Q: What does DFT-PBEsol give for TiNbAlC (P-3m1)?
A: The volume per atom is 14.0 A^3/atom.

Experiment gives unstrained Nb3Sb (Pm-3n) a volume of 18.24 Å³/atom (diffraction).
Q: What does CHGNet 0.3.0 (machine-learned potential) give for Nb3Sb (Pm-3n) ((001) biaxial strain, ε = -1.2%)?
A: The volume per atom is 18.7 A^3/atom.

Q: What does GFN1-xTB (tight binding) give for a 2D form of ordered W0.5Mo0.5Se2 (isotropic in-plane strain of +0.8%)?
A: The hole effective mass (harmonic mean over directions) is 0.951 m_e, the elastic strain energy is 1.350 meV per atom and the mean normal membrane stress (tension positive) is 0.835 N/m.

In the lab, unstrained BN (hexagonal, P63/mmc) shows a band gap of 5.97 eV (single crystal).
Q: What does rev-vdW-DF2 give for h-boron nitride (P6_3/mmc) ((0001) biaxial strain, ε_∥ = +1%, ε_⊥ = 0)?
A: The calculated energy band gap is 3.40 eV.

When ZnSe (P63mc) is measured, the band gap is 2.87 eV (at 15 K, by transmission spectroscopy, on a single crystal).
Task: estimate the DFT-r2SCAN result for wurtzite zinc selenide (P6_3mc) ((0001) biaxial strain, ε = +1%).
Answer: calculated energy band gap 1.99 eV

Q: What does PW91 give for In2Al2P3Sb (Cmm2) (Cmm2-type ordering)?
A: The calculated energy band gap is 0.43 eV.

Task: estimate the rev-vdW-DF2 result for MoPI (P-6m2).
Answer: calculated energy band gap 0.00 eV

Q: What does SCAN give for Na2TaNbO6 (Fm-3m) (remark: doubtful)?
A: The hole effective mass (harmonic mean over directions) is 1.601 m_e.

Task: estimate the DFT-PBEsol result for Al2InN3 (P-3m1).
Answer: volume per atom 9.7 A^3/atom

Experiment gives TaC (Fm-3m) a formation enthalpy of -34.1 kcal/mol (298.15 K).
Q: What does DFT-PBEsol give for TaC (P-62m)?
A: The enthalpy of formation is -0.15 eV/atom.

Task: estimate the DFT-PBEsol result for AlB2P2As (P3m1).
Answer: cell parameter a 3.345 Å, c 8.980 Å, density 3.540 g/cm³, average nearest-neighbour interatomic distance 2.070 Å, min. Al–1NN distance 2.348 Å and distance from aluminum to the furthest atom in its first coordination sphere 2.370 Å

Task: estimate the PET-OMat-S (machine-learned potential) result for AgNiAl2 (R3m) (remark: without LO-TO splitting).
Answer: ω_max(Γ) 346 cm-1

Q: What does MACE-MPA-0 (machine-learned potential) give for CuSc2Al3O8 (P1) (remark: doubtful)?
A: The volume per atom is 10.9 A^3/atom.

Q: What does PET-OMat-S (machine-learned potential) give for MnFeSe2 (P-3m1) (-1.6% [0001] uniaxial strain)?
A: The elastic strain energy is 1.952 meV per atom and the uniaxial stress (+ tensile, − compressive) is -2.421 GPa.

Q: What does DFT-PBE give for Ru5Pt3Ag2 (Cmmm)?
A: The net magnetization is 0.12 Bohr magnetons per atom.

As measured, WN (P-6m2) has a volume of 10.23 Å³/atom (diffraction).
Task: estimate the PET-OMat-S (machine-learned potential) result for tungsten mononitride (P6_3mc).
Answer: volume per atom 11.9 A^3/atom